Calculated properties

## C₂₂H₁₄N₂ (P2₁/c)
r2SCAN+D3(BJ) results
remark: without LO-TO splitting
highest phonon wavenumber at q = 0 (without LO–TO splitting): 3569 cm-1

## CuHfN₂ (I4₁/amd)
PET-MAD-S 1.6 (machine-learned potential) results
remark: without LO-TO splitting
highest phonon wavenumber at q = 0 (without LO–TO splitting): 657 cm-1

## LiS₂TlZn (I4̄m2)
DFT (PBEsol) results
remark: without LO-TO splitting
highest phonon wavenumber at q = 0 (without LO–TO splitting): 434 cm-1

## 36H-CSi, (0001)-plane biaxial strain: +1%
DFT (PBEsol) results
remark: without LO-TO splitting
highest phonon wavenumber at q = 0 (without LO–TO splitting): 939 cm-1
lab value: unstrained CSi (3-layer polytype, F-43m): highest zone-centre phonon = 795 cm⁻¹ (Raman)

## TaTi₅ (P6̄2m)
PET-OMAD-S (machine-learned potential) results
remark: without LO-TO splitting
highest phonon wavenumber at q = 0 (without LO–TO splitting): 286 cm-1

## AgCuIn (I4/mmm)
DFT (PBEsol) results
remark: without LO-TO splitting
highest phonon wavenumber at q = 0 (without LO–TO splitting): 180 cm-1

## NaS₂Sc (R3̄m), uniaxial [112̄0] strain of +3%, laterally clamped
DFT (PBEsol) results
remark: without LO-TO splitting
highest phonon wavenumber at q = 0 (without LO–TO splitting): 328 cm-1

## Ag₂CsPS₄ (I4̄2m)
PET-OMat-S (machine-learned potential) results
remark: without LO-TO splitting
highest phonon wavenumber at q = 0 (without LO–TO splitting): 491 cm-1

## CHgTi₂ (R3̄m)
PET-OMat-S (machine-learned potential) results
remark: without LO-TO splitting
highest phonon wavenumber at q = 0 (without LO–TO splitting): 629 cm-1

## I₄Sb₄Se₃Te (P3m1)
PET-OMAD-S+D3(BJ) (machine-learned potential) results
remark: without LO-TO splitting
highest phonon wavenumber at q = 0 (without LO–TO splitting): 201 cm-1

## CuB2SiO6 (R-3)
CHGNet 0.3.0 (machine-learned potential) results
remark: without LO-TO splitting
highest phonon wavenumber at q = 0 (without LO–TO splitting): 1080 cm-1

## GaLiS₂ (I4̄2d)
r2SCAN meta-GGA results
remark: without LO-TO splitting
highest phonon wavenumber at q = 0 (without LO–TO splitting): 380 cm-1

## In₄LaRhSi₂ (P4/mmm)
DFT (PBEsol) results
remark: without LO-TO splitting
highest phonon wavenumber at q = 0 (without LO–TO splitting): 480 cm-1

## AlAsInP (Pmn2₁), in the unit cell of InGaPAs
DFT (PBEsol) results
remark: without LO-TO splitting
highest phonon wavenumber at q = 0 (without LO–TO splitting): 417 cm-1

## Al₃Pt₂ (P3̄m1), under uniaxial strain of -2.4% in the [0001] direction
r2SCAN meta-GGA results
remark: without LO-TO splitting
highest phonon wavenumber at q = 0 (without LO–TO splitting): 390 cm-1

## Mn₅Ni (Pmmm)
MEAM (force field) results
remark: without LO-TO splitting
highest phonon wavenumber at q = 0 (without LO–TO splitting): 248 cm-1

## C4H3N3 (Pc), at 6 GPa
HSE06+D3(BJ) results
remark: without LO-TO splitting
highest phonon wavenumber at q = 0 (without LO–TO splitting): 3332 cm-1

## Bi₂SbTe₃ (P3̄m1)
PET-OMat-S+D3(BJ) (machine-learned potential) results
remark: without LO-TO splitting
highest phonon wavenumber at q = 0 (without LO–TO splitting): 160 cm-1

## C₁₆H₆N₄O₄ (P2₁), external pressure of 4.5 GPa
PET-OMAD-S+D3(BJ) (machine-learned potential) results
remark: without LO-TO splitting
highest phonon wavenumber at q = 0 (without LO–TO splitting): 3233 cm-1

## CuINi₂O₆ (R3)
DFT (PBEsol) results
remark: without LO-TO splitting
highest phonon wavenumber at q = 0 (without LO–TO splitting): 537 cm-1

## C10H2F4O2S (P-1), at 4 GPa
rVV10 results
remark: without LO-TO splitting
highest phonon wavenumber at q = 0 (without LO–TO splitting): 3254 cm-1

## PPt₅Sc (P4/mmm)
HISS results
remark: without LO-TO splitting
highest phonon wavenumber at q = 0 (without LO–TO splitting): 361 cm-1

## C₈H₆S₂ (P2₁/c)
HSE06+D3(BJ) results
remark: without LO-TO splitting
highest phonon wavenumber at q = 0 (without LO–TO splitting): 3267 cm-1

## CuAlGaTe4 (P222)
SevenNet-0 (machine-learned potential) results
remark: without LO-TO splitting
highest phonon wavenumber at q = 0 (without LO–TO splitting): 290 cm-1

## In₇N₂P₅ (I4̄m2)
PET-OMat-S (machine-learned potential) results
remark: without LO-TO splitting
highest phonon wavenumber at q = 0 (without LO–TO splitting): 417 cm-1

## In2Al2BP5 (Cm)
PET-MAD-S 1.6 (machine-learned potential) results
remark: without LO-TO splitting
highest phonon wavenumber at q = 0 (without LO–TO splitting): 649 cm-1

## ScGaGe (Cmcm)
PET-MAD-S 1.6 (machine-learned potential) results
remark: without LO-TO splitting
highest phonon wavenumber at q = 0 (without LO–TO splitting): 266 cm-1

## Ag₂MgSn (P4/mmm)
PET-OMAD-S (machine-learned potential) results
remark: without LO-TO splitting
highest phonon wavenumber at q = 0 (without LO–TO splitting): 226 cm-1

## CoMo₂ (I4/mcm)
DFT (PBEsol) results
remark: without LO-TO splitting
highest phonon wavenumber at q = 0 (without LO–TO splitting): 334 cm-1

## SbScY (P4/nmm)
PET-MAD-S 1.6 (machine-learned potential) results
remark: without LO-TO splitting
highest phonon wavenumber at q = 0 (without LO–TO splitting): 258 cm-1

## Al₇AsSb₆ (I4̄m2)
MACE-MPA-0 (machine-learned potential) results
remark: without LO-TO splitting
highest phonon wavenumber at q = 0 (without LO–TO splitting): 296 cm-1

## Li₄MnPd₅ (P4/mmm)
DFT (PBEsol) results
remark: not the ground state; without LO-TO splitting
highest phonon wavenumber at q = 0 (without LO–TO splitting): 454 cm-1